Calculated properties

compound & space group & case & measured & functional & result \\
\hline
Pd$_4$Mg$_3$Al & #139 & - & - & HSE06 & E$_{form}$ -0.92 eV per atom \\
BiSF & #186 & - & - & PBEsol+SOC & cell volume per atom 21.2 Å^3/atom \\
Ag$_2$InSnSb$_2$ & #8 & - & - & r²SCAN-L & cell volume per atom 24.3 Å^3/atom \\
KNa$_2$AuO$_2$ & #58 & - & - & WC & theoretical E$_g$ 2.10 eV \\
Rb$_3$BAs$_2$ & #15 & at 1.5 gigapascals & Rb3BAs2 (C2/c) at ambient pressure: volume 34.62 Å³/atom (diffraction) & r²SCAN & cell volume per atom 32.3 Å^3/atom \\
Ga$_2$AlPAs$_2$ & #156 & - & - & ωB97X & theoretical direct band gap 6.394 eV \\
KIO3 & Pmn21 & - & KIO3 (P1): optical gap 4.02 eV (single crystal, 298 K, optical absorption edge) & PBE0-1/3+SOC & theoretical E$_g$ 5.12 eV \\
AgMgBi & F-43m & at 3 GPa & - & TASK & electronic density of states near the Fermi level (within about 0.2 eV) 0.090 states/eV per atom \\